When tetragonal Ni₅Sn₂ (P4/mmm) is calculated with optB86b-vdW, the volume per atom is 14.1 A^3/atom.
When Ga4In3P5As2 (R3m) (+1.5% biaxial strain in the (0001) plane) is calculated with PET-MAD-S 1.6 (machine-learned potential), the volume per atom is 23.8 A^3/atom.
We ran rVV10 on orthorhombic ZnSnO₂ (Imma) and found that its volume per atom is 17.7 A^3/atom.
When monoclinic Cr₅NiTe₈ (P2/m) is calculated with PET-OMat-S (machine-learned potential), the volume per atom is 23.7 A^3/atom.
We ran DFT-PBEsol on NaLaIn2I6 (R3) and found that its volume per atom is 43.1 A^3/atom.
When rhombohedral Hf₂Ti₂NbN₅ (R3̄m) (under biaxial strain of +2.4% in the (0001) plane) is calculated with DFT-HSE06, the volume per atom is 10.8 A^3/atom.
When orthorhombic Co₅Al₆ (Immm) (uniaxial strain ε = -0.8% along [100]) is calculated with HSE12s, the volume per atom is 11.8 A^3/atom.
We ran r2SCAN+D3(BJ) on GaB3N4 (Imm2) and found that its volume per atom is 10.4 A^3/atom.
When MgCu2TiTe4 (I-42m) is calculated with DFT-r2SCAN, the volume per atom is 28.7 A^3/atom.
When CsCl-type MnPd (under biaxial strain of -2.4% in the (001) plane) is calculated with DFT-r2SCAN (remark: not the ground state), the volume per atom is 15.1 A^3/atom. In experiments on unstrained MnPd (Pm-3m), the volume is 15.63 Å³/atom (diffraction).
When paraelectric BaAl₂O₄ (under biaxial strain of +2.4% in the (0001) plane) is calculated with DFT-HSE06, the volume per atom is 15.5 A^3/atom. Experiment gives unstrained BaAl2O4 (P6322) a volume of 14.88 Å³/atom (diffraction).
When orthorhombic BeSiN₂ (Pna2₁) (uniaxial strain ε = -1.6% along [010]) is calculated with DFT-r2SCAN, the volume per atom is 8.3 A^3/atom. As measured, unstrained BeSiN2 (Pna21) has a volume of 8.36 Å³/atom (diffraction).